DFT results

| Compound | Symmetry | Case | Theory | Remark | Result | measured |
|---|---|---|---|---|---|---|
| HfPo | P63/mmc | - | PBEsol | - | DOS near EF (about ±0.2 eV) 0.474 states/eV per atom; average electron speed at the Fermi level 2.386 10⁵ m/s; Hill-averaged shear modulus GH 57.67 GPa; Young's modulus (Voigt–Reuss–Hill average) 142.2 GPa; c11 147.7 GPa; c12 44.01 GPa | - |
| tetragonal CuNi₆Ru | P4/mmm | - | r2SCAN+rVV10 | - | computed band gap 0.0 eV | - |
| rhombohedral PrRbSe₂ | R3̄m | +1.6% equibiaxial strain in (101̄0) | MACE-MPA-0 (machine-learned potential) | - | average volume per atom 35 Å³ per atom | unstrained PrRbSe2 (R-3m): volume 32.34 Å³/atom (153 K, diffraction) |
| trigonal silver thioaluminate | P3m1 | - | HSE06 | - | lattice parameter a 3.519 Å; length of lattice vector c 6.858 Å; mass density 4.492 g/cm^3; mean nearest-neighbor separation 2.413 Å | a = 3.5, c = 6.84 Å (diffraction); AgAlS2 (chalcopyrite, I-42d): density 3.94 g/cm³ |
| W3CrO12 | Cm | - | HSE06 | doubtful: the cells may differ in a second way, such as a distortion that only some of them made, so their differences needn't come from the stated change | computed band gap 2.3 eV | - |
| rhombohedral InCaI₃ | R3m | - | HSE06 | - | c33 18.53 GPa; c44 8.71 GPa; isotropic Poisson ratio (VRH) 0.293; vL (polycrystal) 2.405 km/s; vt (polycrystal) 1.301 km/s; Debye temperature derived from elastic moduli 118.7 K | - |
| tetragonal Cu₃Ti₂ | I4/mmm | +1% equibiaxial strain in (001) | EAM (force field) | - | strain energy Es 0.406 meV/atom; average of the two in-plane principal stresses (tension taken as positive) 0.517 GPa | - |
| LaNiSnSi | Cmcm | +5.4% shear strain between [100] and [010] | SevenNet-0 (machine-learned potential) | - | strain energy Es 3.155 meV/atom; σ_shear 0.914 GPa | - |
| La2Ir4GeSi3 | P-4m2 | -1.2% biaxial strain in the (001) plane | N12 | - | strain energy Es 4.348 meV/atom; average of the two in-plane principal stresses (tension taken as positive) -3.323 GPa | - |
| orthorhombic Ag₅Ni₃ | Cmmm | opposite spins on successive (100) layers | MS-PBEl | - | DOS near EF (about ±0.4 eV) 0.590 states/eV per atom; maximum site-projected spin moment 0.734 μ_B | - |
| Ba2GeSe4 | P21/m | +3% biaxial strain in the (100) plane, other dimensions held | PET-OMAD-S (machine-learned potential) | - | strain energy Es 10.54 meV/atom; average of the two in-plane principal stresses (tension taken as positive) 1.704 GPa | - |
| hexagonal Sn₄C₂TeSe | P6̄m2 | under 3 GPa pressure | r²SCAN | - | lattice parameter a 3.700 Å; length of lattice vector c 13.26 Å; mass density 7.450 g/cm^3; mean nearest-neighbor separation 2.601 Å; shortest C–neighbor distance in the first coordination shell 2.480 Å; longest center-to-vertex distance in the C coordination polyhedron 2.481 Å | - |